Computed values

Within r2SCAN+SOC, LaBiTe (space group Pnma) is found to have a volume of 33.3 Å³/atom. NaLi₂Lu₃Rh₃Sb₃ (space group Imm2) was studied in r²SCAN, where its volume equals 17.9 Å³/atom. Within PET-OMat-S (machine-learned potential), Ag₂SbTe₂Se (space group Cmc2₁) is found to have a volume of 32.9 Å³/atom. Sc₂InGaO₆ (space group R3̄) was studied in MACE-MPA-0+D3(BJ) (machine-learned potential), where its volume equals 12.2 Å³/atom. Within PET-MAD-S 1.6+D3(BJ) (machine-learned potential), HfZrS₆ (space group Pm) is found to have a volume of 20.6 Å³/atom. Within PET-OMat-S (machine-learned potential), Fe2Ru3CoAl6 (space group Amm2) is found to have a volume of 12.8 Å³/atom. Fe2NiSn3 (space group Cmmm) was studied in r²SCAN (remark: doubtful), where its volume equals 18.0 Å³/atom. Mg₃Y₃AuCu₂ (space group P6̄2m) was studied in GGA-PBEsol, where its volume equals 21.2 Å³/atom. As measured, Rb3BAs2 (C2/c) has a volume of 34.62 Å³/atom (diffraction). Within GGA-PBEsol, Rb₃BAs₂ (space group C2/c) is found to have a volume of 33.6 Å³/atom. Cd5BeS3Te3 (space group Cm) was studied in GGA-PBEsol, where its volume equals 26.9 Å³/atom. Within r²SCAN, Zr₅In₃ (space group Fmmm) is found to have a volume of 22.3 Å³/atom. MnFe3PtPd (space group Pmm2) was studied in r²SCAN, where its volume equals 13.7 Å³/atom. When RbEuS2 (R-3m) is measured, the volume is 28.12 Å³/atom (293 K, diffraction). RbEuS₂ (space group R3̄m) was studied in MACE-MPA-0 (machine-learned potential), where its volume equals 30.1 Å³/atom. Hf₃TaSb₄ (space group R3) was studied in r²SCAN, where its volume equals 21.4 Å³/atom. Ru₄AlGe₅ (space group Amm2) was studied in PET-OMat-S (machine-learned potential), where its volume equals 14.7 Å³/atom. Within GGA-PBEsol, Ti2TaNbO8 (space group Immm) (remark: doubtful) is found to have a volume of 11.0 Å³/atom.